Computed values

formula	space group	functional	second-order elastic constant C33 [GPa]	second-order elastic constant C44 [GPa]	second-order elastic constant C66 [GPa]	experiment
BiMn2O5	Pbam	revPBE	236	68.0	60.7	-
rock-salt barium monoxide	No. 225	r2SCAN+D3	138	34.1	34.1	C44 34 GPa (single crystal, single-crystal ultrasonics)
cubic cesium silver bismuth chloride	-	r2SCAN+D3	50.9	9.1	9.1	C44 8.55 GPa (single crystal, 293 K, Brillouin light scattering)
layered LCO	No. 166	BLYP	211	41.6	120	-